Simulation summary

Pt2B [P6_3/mmc, #194] | optPBE-vdW | mean atomic volume 13.2 Å³ per atom
Sr2CrNbO6 [C2/m, #12], pressurized to 2 GPa | DFT-PBEsol (remark: not the ground state) | mean atomic volume 11.9 Å³ per atom
Cu2SnBr6 [R-3], at 2 GPa | HSE06+D3 | mean atomic volume 25.5 Å³ per atom
hexagonal Li3P, pressurized to 9 GPa | DFT-PBEsol | mean atomic volume 12.4 Å³ per atom; vs experiment: Li3P (P63/mmc) at ambient pressure: volume 14.63 Å³/atom (167 K, diffraction)
Mg3CdSSeTe2 [Cm, #8], pressurized to 2 GPa | DFT-r2SCAN | mean atomic volume 28.1 Å³ per atom
NaCaLuH6 [P-6, #174], pressurized to 10 GPa | PBEsol+D3(BJ) | mean atomic volume 8.8 Å³ per atom
Na3Ca3AsSb2 [P-62m, #189] | DFT-PBEsol | mean atomic volume 26.8 Å³ per atom
Ag2ZnSiS4 [Pc, #7], +3% biaxial strain parallel to (010) | DFT (LDA) | mean atomic volume 20.1 Å³ per atom
SrNb2Au2 [I4/mmm, #139] | DFT-r2SCAN | mean atomic volume 22.1 Å³ per atom
Ag4SnSb [P4/mmm] | DFT-HSE06 | mean atomic volume 20.5 Å³ per atom
LiBeP [P4/nmm, #129], uniaxial strain ε = +0.75% along [001] | PET-OMAD-S (machine-learned potential) | mean atomic volume 12.8 Å³ per atom; vs experiment: unstrained LiBeP (P4/nmm): volume 13.15 Å³/atom (diffraction)
TaPO [P21/c] | DFT-PBEsol | mean atomic volume 13.9 Å³ per atom
inverse perovskite La3InO | SevenNet-l3i5 (machine-learned potential) | mean atomic volume 26.8 Å³ per atom
ZrNbSn [I4/mmm], +2% biaxial strain in the (110) plane | DFT-PBEsol | mean atomic volume 21.3 Å³ per atom
Sb3PS2Se4 [Cm, #8] | rVV10 | mean atomic volume 27.0 Å³ per atom
PbGeSi6 [Cm, #8] | HISS | mean atomic volume 22.1 Å³ per atom